First-principles data

formula	symmetry	case	theory	remark	result	measured
Ba₃Ti₂SnO₉	Cmmm	-	r2SCAN+rVV10	doubtful	harmonic average of the effective mass of holes over crystal directions 1.266 m0	-
niobium nitride	I4₁md	-	DFT-PBE	-	lowest q = 0 optical phonon frequency ν_opt (minus sign if imaginary) 215.3 cm^-1	-
Sr₂HfTiO₆	Amm2	+1.5% biaxial strain in the (001) plane	DFT-r2SCAN	-	lattice strain perpendicular to the (001) planes -1.061 %	-
InGaAlP3	Pmm2	-	SCAN	-	effective mass of electrons 0.28 m0	-
FeCoPt₂B₂	Fmm2	-	PET-OMat-S (machine-learned potential)	-	lowest q = 0 optical phonon frequency ν_opt (minus sign if imaginary) -79.52 cm^-1	-
AlB₃N₄	Imm2	at 4.5 GPa	r2SCAN+D3(BJ)	-	volume 9.4 Å^3/atom	-
RbTi2CP	P4mm	-	PET-OMAD-S (machine-learned potential)	-	lowest q = 0 optical phonon frequency ν_opt (minus sign if imaginary) 63.95 cm^-1	-
titanium monosilicide	Cmmm	-2.4% uniaxial strain along [001]	DFT-PBEsol	-	volume 14.0 Å^3/atom	-
Co₈Si₃Ge	Pm	spins ferromagnetic	DFT-PBEsol	-	unit cell dimension a 4.845 angstrom; lattice constant b 3.692 angstrom; lattice parameter c 7.017 angstrom; ρ_calc 8.314 g/cc; average nearest-neighbor distance ⟨dNN⟩ 2.294 angstrom; lattice parameter β (conventional cell) 90.13 °	-
HfGeZrTiO₈	I-4	+1.6% biaxial strain in the (001) plane	DFT-PBEsol	-	harmonic average of the effective mass of holes over crystal directions 2.188 m0; strain energy 7.438 meV/atom; ⟨σ∥⟩ (tension positive) 7.352 GPa	-
KPdFeF₅	Imma	-	PBE+U	-	maximum site-projected spin moment 3.790 μ_B	-
MgPt₄Sn	F-43m	-	SevenNet-0 (machine-learned potential)	without LO-TO splitting	highest phonon wavenumber at q = 0 (without LO–TO splitting) 255 cm^-1	-
PbSrGe₂O₆	P4/mmm	-	PBE+D3(BJ)	-	GH 113.1 GPa; modulus of elasticity (Hill average) 271.7 GPa; elastic stiffness coefficient c11 262.4 GPa; elastic stiffness coefficient c12 95.14 GPa; elastic stiffness coefficient c13 96.53 GPa; elastic stiffness coefficient c33 263.6 GPa	-
ZrSe2	P-3m1	-3% uniaxial strain along [11-20]	PBE+D3(BJ)	-	lowest q = 0 optical phonon frequency ν_opt (minus sign if imaginary) 111.0 cm^-1	-
K3VO4	I-42m	-	PET-MAD-S 1.6 (machine-learned potential)	-	volume 20.1 Å^3/atom	volume 17.82 Å³/atom (diffraction)
AuInS₂	P3m1	-	PET-MAD-S 1.6 (machine-learned potential)	-	elastic stiffness coefficient c44 3.08 GPa; Poisson's ratio from the Hill-averaged bulk and shear moduli 0.407	-
GeSnO4	Cmmm	-	GW (G₀W₀@LDA)	-	calculated E_gap 2.86 eV	-
BaGeSi₃O₉	P-6c2	-	DFT-PBE	-	effective mass of electrons 0.51 m0	-
Sr₃O₂S	P-3m1	-	MACE-MPA-0 (machine-learned potential)	-	formation energy -2.52 eV atom⁻¹	-
Ge4SSeTe2	Pm	at 4.5 GPa	rev-vdW-DF2	-	volume 22.4 Å^3/atom	-
cubic SrTiO3	Pm-3m	-0.5% biaxial strain in the (001) plane	DFT-HSE06	-	calculated smallest valence-to-conduction band gap at the same k-point 3.640 eV	unstrained SrTiO3 (cubic perovskite, Pm-3m): smallest direct gap 3.75 eV
Li₄Br₃Cl	Pm-3m	-	GW (G₀W₀@PBE)	-	calculated smallest valence-to-conduction band gap at the same k-point 7.437 eV	-
WRe	Pm-3m	-	DFT-PBEsol	without LO-TO splitting	highest phonon wavenumber at q = 0 (without LO–TO splitting) 92 cm^-1	-
AgCu₃O₂	R-3m	at 16 GPa	DFT-PBE	-	calculated smallest valence-to-conduction band gap at the same k-point 0.861 eV	-
InGa₅S₆	Cm	-	PBE+D3(BJ)	-	effective mass of electrons 0.19 m0	-
YInTe2Cl2	-	sheet	DFT-HSE06	-	calculated smallest valence-to-conduction band gap at the same k-point 2.724 eV	-
tungsten diphosphide	Cmc2₁	+2.4% biaxial strain in the (001) plane	PET-MAD-S 1.6 (machine-learned potential)	-	volume 15.3 Å^3/atom	unstrained WP2 (Cmc21): volume 14.64 Å³/atom (diffraction)
Ba₃ZrTi₂O₉	P4/mmm	-	PBE+rVV10L	-	calculated smallest valence-to-conduction band gap at the same k-point 1.926 eV	-
CdHgTe2	R3m	+1.5% uniaxial strain along [0001]	Stillinger-Weber (force field)	-	strain energy 1.252 meV/atom; uniaxial stress σ (positive in tension) 0.781 GPa	-
Ni₂N₂O₇	C2/m	-	PBE+U	-	unit cell dimension a 6.734 angstrom; lattice constant b 7.785 angstrom; lattice parameter c 4.122 angstrom; lattice parameter β (conventional cell) 105.1 °	-
CuScF4	R-3m	-	DFT-PBE	-	calculated E_gap 0.68 eV	-
IrCo₃	P-6m2	-1% biaxial strain in the (0001) plane	PET-OMat-S (machine-learned potential)	-	strain energy 3.516 meV/atom; ⟨σ∥⟩ (tension positive) -4.771 GPa	-